{"formula": "rhombohedral SrPbSe2", "sg": "R-3m, #166", "xc": "r²SCAN", "theoretical density [g/cm³]": 6.183, "mean nearest-neighbor separation [Å]": 3.121, "length of lattice vector a [Å]": 4.410, "c lattice constant [Å]": 21.66, "mean bond length between the Sr site and its 6 nearest neighbours [Å]": 3.121}
{"formula": "orthorhombic Ga3Al5", "sg": "Cmmm, #65", "xc": "r²SCAN", "theoretical density [g/cm³]": 4.357}
{"formula": "tetragonal La2W4Pb2SiGeC2", "sg": "I4mm, #107", "xc": "r²SCAN", "theoretical density [g/cm³]": 11.54, "mean nearest-neighbor separation [Å]": 2.412, "length of lattice vector a [Å]": 6.048, "c lattice constant [Å]": 12.21, "average bond length from Ge to its 5 closest atoms [Å]": 2.613, "average bond length from Pb to its 5 closest atoms [Å]": 2.869}
{"formula": "tetragonal CuRh2Pt", "sg": "I-4m2, #119", "xc": "r²SCAN", "theoretical density [g/cm³]": 14.15, "mean nearest-neighbor separation [Å]": 2.677, "length of lattice vector a [Å]": 3.802, "c lattice constant [Å]": 7.539, "mean bond length between the Cu site and its 12 nearest neighbours [Å]": 2.681}
{"formula": "Ge3Pb5", "sg": "R3m", "xc": "r²SCAN", "theoretical density [g/cm³]": 7.581, "mean nearest-neighbor separation [Å]": 2.754, "length of lattice vector a [Å]": 4.533, "c lattice constant [Å]": 46.31, "mean bond length between the Pb site and its 4 nearest neighbours [Å]": 2.895}
{"formula": "orthorhombic Pb3CdSeTe3", "sg": "Amm2, #38", "xc": "HSE06", "theoretical density [g/cm³]": 7.420, "mean nearest-neighbor separation [Å]": 2.911, "length of lattice vector a [Å]": 4.551, "b [Å]": 12.29, "c lattice constant [Å]": 9.572, "mean bond length between the Cd site and its 4 nearest neighbours [Å]": 2.894}
{"formula": "tetragonal Ti2Pt2NiCuZn2", "sg": "P-4m2, #115", "xc": "r²SCAN", "theoretical density [g/cm³]": 11.02, "mean nearest-neighbor separation [Å]": 2.612}
{"formula": "trigonal Ta2HfMoP4", "sg": "P3m1, #156", "xc": "r²SCAN", "theoretical density [g/cm³]": 9.895, "mean nearest-neighbor separation [Å]": 2.512, "length of lattice vector a [Å]": 3.323, "c lattice constant [Å]": 13.34, "mean bond length between the Hf site and its 6 nearest neighbours [Å]": 2.643}
{"formula": "cubic MgYPdRh", "sg": "F-43m, #216", "xc": "r²SCAN", "theoretical density [g/cm³]": 7.386, "mean nearest-neighbor separation [Å]": 2.866, "length of lattice vector a [Å]": 6.620, "mean bond length between the Rh site and its 8 nearest neighbours [Å]": 2.866}
{"formula": "MgHf3N", "sg": "Pm-3m", "xc": "r²SCAN", "theoretical density [g/cm³]": 10.87, "mean nearest-neighbor separation [Å]": 2.405, "length of lattice vector a [Å]": 4.442, "mean bond length between the Hf site and its 2 nearest neighbours [Å]": 2.221}
{"formula": "Si3P4", "sg": "Fd-3m", "xc": "r²SCAN", "theoretical density [g/cm³]": 2.893, "mean nearest-neighbor separation [Å]": 2.317, "length of lattice vector a [Å]": 9.850, "mean bond length between the P site and its 4 nearest neighbours [Å]": 2.353}
{"formula": "InGa2BSb4", "sg": "R3m", "xc": "r²SCAN", "theoretical density [g/cm³]": 5.641, "mean nearest-neighbor separation [Å]": 2.543, "length of lattice vector a [Å]": 4.259, "c lattice constant [Å]": 42.28, "mean first-shell distance ⟨R⟩ for the Sb site [Å]": 2.599}
{"formula": "tetragonal BaCa3Zn2", "sg": "P4mm, #99", "xc": "PBEsol", "theoretical density [g/cm³]": 3.432, "mean nearest-neighbor separation [Å]": 3.175, "length of lattice vector a [Å]": 3.743, "c lattice constant [Å]": 13.41, "mean first-shell distance ⟨R⟩ for the Ca site [Å]": 3.470}
{"formula": "trigonal Cu2Al7", "sg": "P-31m, #162", "xc": "r²SCAN", "theoretical density [g/cm³]": 3.928, "mean nearest-neighbor separation [Å]": 2.659, "length of lattice vector a [Å]": 4.873, "c lattice constant [Å]": 6.494, "mean bond length between the Cu site and its 12 nearest neighbours [Å]": 2.734}
{"formula": "tetragonal Ba2CrTaSO5", "sg": "I4mm, #107", "xc": "r²SCAN", "remark": "not the ground state", "theoretical density [g/cm³]": 6.972, "mean nearest-neighbor separation [Å]": 2.197, "length of lattice vector a [Å]": 5.756, "c lattice constant [Å]": 8.908, "mean bond length between the Ta site and its 5 nearest neighbours [Å]": 1.993}
{"formula": "rhombohedral AgInS2", "sg": "R-3m, #166", "measured": "a = 3.76, c = 19.364 Å (diffraction); AgInS2 (chalcopyrite, I-42d): density = 5 g/cm³ (low-temperature form)", "xc": "PBEsol", "theoretical density [g/cm³]": 6.215, "mean nearest-neighbor separation [Å]": 2.661, "length of lattice vector a [Å]": 3.761, "c lattice constant [Å]": 18.77, "mean bond length between the Ag site and its 6 nearest neighbours [Å]": 2.707}
{"formula": "rhombohedral ScTlTe2", "sg": "R-3m, #166", "xc": "r²SCAN", "theoretical density [g/cm³]": 6.574, "mean nearest-neighbor separation [Å]": 3.079, "average bond length from Tl to its 6 closest atoms [Å]": 3.446}
{"formula": "Ti2V2C3", "sg": "I4/mmm", "xc": "r²SCAN", "theoretical density [g/cm³]": 5.196, "mean nearest-neighbor separation [Å]": 2.039, "length of lattice vector a [Å]": 4.168, "c lattice constant [Å]": 8.595, "mean bond length between the V site and its 5 nearest neighbours [Å]": 2.068}
{"formula": "trigonal LiNbO3", "measured": "density = 4.7 g/cm³ (point group 3m, single crystal), a = 5.148 Å (single crystal)", "xc": "HSE06", "theoretical density [g/cm³]": 4.672, "mean nearest-neighbor separation [Å]": 1.906, "length of lattice vector a [Å]": 5.130, "c lattice constant [Å]": 13.83, "shortest interatomic distance involving Nb [Å]": 1.867}
{"formula": "cubic ZrPt3B", "sg": "Pm-3m, #221", "xc": "r²SCAN", "theoretical density [g/cm³]": 14.82, "mean nearest-neighbor separation [Å]": 2.304, "length of lattice vector a [Å]": 4.255, "mean bond length between the Pt site and its 2 nearest neighbours [Å]": 2.127}
{"formula": "trigonal Cd3MgS3Te", "sg": "P3m1, #156", "xc": "r²SCAN", "theoretical density [g/cm³]": 4.508, "mean nearest-neighbor separation [Å]": 2.551, "length of lattice vector a [Å]": 4.244, "c lattice constant [Å]": 13.82, "mean bond length between the Mg site and its 4 nearest neighbours [Å]": 2.511}
{"formula": "tetragonal BaB2C2", "sg": "I4/mcm, #140", "xc": "r²SCAN", "theoretical density [g/cm³]": 4.568, "mean nearest-neighbor separation [Å]": 1.850, "length of lattice vector a [Å]": 5.424, "c lattice constant [Å]": 9.042, "mean bond length between the Ba site and its 16 nearest neighbours [Å]": 3.065}
{"formula": "PdSn2", "sg": "Fm-3m", "case": "+3% uniaxial strain along [001]", "xc": "r²SCAN", "theoretical density [g/cm³]": 8.332, "mean nearest-neighbor separation [Å]": 2.814, "d_min(Sn–first shell) [Å]": 2.814, "longest Sn bond length in the first coordination shell [Å]": 2.814, "average transverse strain [%]": -1.062}
{"formula": "rhombohedral LuTlTe2", "sg": "R-3m, #166", "measured": "density = 7.73 g/cm³ (α-NaFeO2 type, X-ray density), a = 4.41, c = 24.26 Å (α-NaFeO2 type)", "xc": "PBEsol", "theoretical density [g/cm³]": 8.227, "mean nearest-neighbor separation [Å]": 3.105, "length of lattice vector a [Å]": 4.297, "c lattice constant [Å]": 24.03, "mean bond length between the Te site and its 3 nearest neighbours [Å]": 3.014}